1. TaNbW2 (space group Fm-3m): HSE06 hybrid DFT calculated band gap 0.00 eV
2. tetragonal Sr2TaNbN2O4 (space group P4cc, tetragonal): MACE-MPA-0 (machine-learned potential) formation energy -2.41 eV/atom
3. orthorhombic SnGeSe2 (space group Pmn21, orthorhombic), under uniaxial strain of +1% in the [100] direction, other dimensions fixed: GW (G₀W₀@PBEsol) calculated smallest direct gap 1.218 eV
4. rhombohedral In3Al2P3As2 (space group R3m, rhombohedral), -2.4% equibiaxial strain in (0001): HSE06 hybrid DFT calculated band gap 1.48 eV
5. monoclinic SrSb4 (space group P21/c, monoclinic): PET-MAD-S 1.6 (machine-learned potential) volume 39.7 Å³/atom
6. Ag2ZnSiS4 (space group Pc): GLLB-SC calculated smallest direct gap 3.357 eV [measured: optical gap 3.28 eV (at an unstated temperature, by diffuse reflectance spectroscopy)]
7. FePt2Ni (space group P4/mmm), +4.5% shear strain between [110] and [001]: HSE06 hybrid DFT (remark: doubtful: the cells may be in different spin or electronic states, so their differences needn't come from the stated change) magnetic moment 1.37 μB/atom
8. Ru4Co5Ni (space group P-6m2): MACE-MPA-0 (machine-learned potential) lowest optical phonon at the zone centre (negative if imaginary) 41.68 cm⁻¹
9. rhombohedral Zr4CrN5 (space group R-3m, rhombohedral): r2SCAN meta-GGA density of states within about 0.2 eV of the Fermi level 0.290 states/eV per atom, spin polarisation near the Fermi level -18.41 %, largest spin moment on one atom 2.567 μB
10. orthorhombic Ti5Ga3 (space group Cmmm, orthorhombic): PET-OMAD-S (machine-learned potential) formation energy -0.41 eV/atom
11. C10H6S2 (space group P-1), at 1.5 GPa: HSE06+D3 (remark: doubtful) hole mass (harmonic mean over directions) 2.729 m_e
12. rhombohedral HgTl4P4Te (space group R3m, rhombohedral): MACE-MPA-0 (machine-learned potential) lowest optical phonon at the zone centre (negative if imaginary) 11.17 cm⁻¹
13. trigonal FeAg2Cu3Sn6 (space group P3m1, trigonal): r2SCAN meta-GGA magnetic moment 0.21 μB/atom
14. In4Al3N2As5 (space group R3m): PET-OMat-S (machine-learned potential) (remark: without LO-TO splitting) highest zone-center phonon 687 cm-1
15. Ba2SrScO6 (space group Fm-3m): DFT (PBEsol) volume 16.5 Å³/atom
16. n-decane (C10H22), under 1 GPa: HSE06+D3 (remark: doubtful) hole mass (harmonic mean over directions) 2.274 m_e
17. orthorhombic BeCu2ZrS4 (space group Fmm2, orthorhombic): B1WC calculated band gap 2.34 eV
18. monoclinic Co3RuNi4Si4 (space group Cm, monoclinic): r2SCAN meta-GGA magnetic moment 0.34 μB/atom
19. trigonal Ni3AuSn2 (space group P3m1, trigonal): vdW-DF-cx density of states within about 0.4 eV of the Fermi level 0.674 states/eV per atom
20. monoclinic Nb2V2Cr6CoNi (space group P2/m, monoclinic): MACE-MPA-0 (machine-learned potential) shear modulus (Hill average) 71.25 GPa, Young's modulus (Hill average) 189.7 GPa, Poisson's ratio (Hill average) 0.331, longitudinal speed of sound in a polycrystal 6.079 km/s, transverse speed of sound in a polycrystal 3.055 km/s, elastic Debye temperature 433.8 K
21. Ca2IrZnO6 (space group R3): DFT (PBEsol) magnetic moment 0.28 μB/atom
22. orthorhombic LaPtGa2 (space group Cmmm, orthorhombic), -4.5% equibiaxial strain in (010): r2SCAN meta-GGA (remark: doubtful: two programs disagree under PBEsol) energy relative to the unstrained cell 56.23 meV/atom
23. monoclinic Ca5N2SeS (space group Cm, monoclinic): SevenNet-0+D3(BJ) (machine-learned potential) volume 20.9 Å³/atom
24. orthorhombic KCu2AsO4 (space group I222, orthorhombic): HSE06 hybrid DFT electron effective mass 0.49 m_e